{"compound": "tungsten(IV) sulfide", "space_group": "P6_3/mmc", "experiment": "volume 17.68 Å³/atom (diffraction)", "method": "PBE+D3(BJ)", "volume [Å³/atom]": 17.4}
{"compound": "orthorhombic NiGe", "space_group": "Pnma", "experiment": "volume 13.40 Å³/atom (diffraction)", "method": "DFT (PBEsol)", "volume [Å³/atom]": 13.1}
{"compound": "beta-disilver telluride", "space_group": "P2_1/c", "system": "-4.5% equibiaxial strain in (010)", "experiment": "unstrained Ag2Te (P21/c): volume 22.58 Å³/atom (295 K, diffraction)", "method": "MACE-MPA-0 (machine-learned potential)", "volume [Å³/atom]": 22.7}
{"compound": "cubic BaFeO3", "space_group": "Pm-3m", "system": "no spin", "experiment": "BaFeO3 (R3m): volume 13.08 Å³/atom (293 K, diffraction)", "method": "DFT (LDA)", "volume [Å³/atom]": 11.1}
{"compound": "MgSn2GeO4", "space_group": "Cm", "system": "at 2 GPa", "method": "rev-vdW-DF2", "volume [Å³/atom]": 14.5}
{"compound": "1T-platinum ditelluride", "experiment": "volume 24.43 Å³/atom (diffraction)", "method": "SevenNet-0 (machine-learned potential)", "volume [Å³/atom]": 26.4}
{"compound": "CoPdNi2Ge4", "space_group": "Pm", "method": "MACE-MPA-0 (machine-learned potential)", "volume [Å³/atom]": 14.3}
{"compound": "InAlZnO4", "space_group": "R3m", "system": "-1% equibiaxial strain in (0001)", "method": "SevenNet-0 (machine-learned potential)", "volume [Å³/atom]": 11.5}
{"compound": "K2InBiI6", "space_group": "Fm-3m", "system": "at 4.5 GPa", "method": "DFT (PBEsol)", "volume [Å³/atom]": 39.0}
{"compound": "antimony(III) iodide", "space_group": "P6_3", "experiment": "SbI3 (R-3): volume 42.20 Å³/atom (diffraction)", "method": "r²SCAN+D3(BJ)", "volume [Å³/atom]": 43.5}
{"compound": "MgZnO2", "space_group": "Pm", "method": "DFT (PBE)", "volume [Å³/atom]": 12.8}
{"compound": "TiSn2SiO8", "space_group": "P-1", "method": "rigid-ion Morse (force field)", "volume [Å³/atom]": 10.6}
{"compound": "NiAs-type NiTe", "space_group": "P63/mmc", "system": "+1% biaxial strain in the (0001) plane", "experiment": "unstrained NiTe (P63/mmc): volume 18.15 Å³/atom (diffraction)", "method": "DFT (PBEsol)", "volume [Å³/atom]": 17.9}
{"compound": "BaFe2P2O8", "space_group": "P-1", "method": "PBE+U", "volume [Å³/atom]": 12.9}
{"compound": "La2PbHfO6", "space_group": "R-3", "system": "at 3 GPa", "method": "DFT (r2SCAN)", "volume [Å³/atom]": 15.7}
{"compound": "InGa3As4", "space_group": "Amm2", "method": "SevenNet-0 (machine-learned potential)", "volume [Å³/atom]": 25.2}